HSE06 hybrid DFT predicts that AlMgKBr<sub>6</sub> (P-31c) has a calculated bandgap of 5.05 eV.
HSE06 hybrid DFT gives AlSbI<sub>6</sub> (C2/m) a calculated bandgap of 2.68 eV.
r2SCAN meta-GGA gives Ni2Pd2Pt (Immm) a calculated bandgap of 0.00 eV.
HSE06 hybrid DFT gives Ta<sub>3</sub>InO<sub>9</sub> (P2<sub>1</sub>/m) a calculated bandgap of 4.50 eV.
HSE06 hybrid DFT predicts that Pd<sub>4</sub>Zr<sub>3</sub>As<sub>4</sub> (Pm) has a calculated bandgap of 0.00 eV.
HSE06 hybrid DFT gives MnIrO4 (Pnc2) a calculated bandgap of 0.19 eV.
HSE06 hybrid DFT gives ordered NaI<sub>0.8</sub>Cl<sub>0.2</sub> (I4/mmm) a calculated bandgap of 4.78 eV.
HSE06 hybrid DFT gives C<sub>10</sub>H<sub>20</sub>I<sub>2</sub>Si<sub>2</sub> (P-1) a calculated bandgap of 3.41 eV.
HSE06 hybrid DFT predicts that FrAsP2O8 (P-3) has a calculated bandgap of 5.43 eV.
HSE06 hybrid DFT gives MnCaSe<sub>2</sub> (P-3m1) a calculated bandgap of 2.62 eV.
r2SCAN meta-GGA gives PdBaAsO<sub>6</sub> (P312) a calculated bandgap of 0.00 eV.
HSE06 hybrid DFT gives BaLa2O4 (Cmcm) a calculated bandgap of 4.00 eV.
r2SCAN meta-GGA predicts that Pt<sub>2</sub>Ru (Cmcm) has a calculated bandgap of 0.00 eV.
HSE06 hybrid DFT gives C<sub>10</sub>H<sub>16</sub>MoN<sub>6</sub> (P-1) a calculated bandgap of 2.13 eV.
HSE06 hybrid DFT gives NaCrSe<sub>2</sub>O<sub>8</sub> (C2/m) a calculated bandgap of 4.59 eV.
HSE06 hybrid DFT predicts that ordered Cd<sub>0.2</sub>Zn<sub>0.8</sub>S (P3m1) has a calculated bandgap of 2.57 eV. When Cd0.2Zn0.8S (alloy, F-43m) is measured, the band gap is 3.25 eV (film, 190 nm, optical absorption).
r2SCAN meta-GGA gives Cu<sub>3</sub>NiLa<sub>4</sub> (Pm) a calculated bandgap of 0.00 eV.
HSE06 hybrid DFT gives Zr<sub>3</sub>PbO<sub>4</sub>F<sub>6</sub> (Fm-3m) a calculated bandgap of 4.10 eV.
r2SCAN meta-GGA gives HfCaF<sub>6</sub> (Cmme) a calculated bandgap of 7.94 eV.
r2SCAN meta-GGA predicts that Ta2VW (Fm-3m) has a calculated bandgap of 0.00 eV.
HSE06 hybrid DFT gives double perovskite HoNaCs<sub>2</sub>Cl<sub>6</sub> (remark: 4f levels left out) a calculated bandgap of 6.66 eV.
r2SCAN meta-GGA gives Ga<sub>2</sub>PdSrGe (Imm2) a calculated bandgap of 0.00 eV.
HSE06 hybrid DFT gives Mn<sub>2</sub>Cs<sub>3</sub>Br<sub>8</sub> (R-3m) a calculated bandgap of 0.00 eV.
r2SCAN meta-GGA predicts that C15 Pt<sub>2</sub>Ca has a calculated bandgap of 0.00 eV.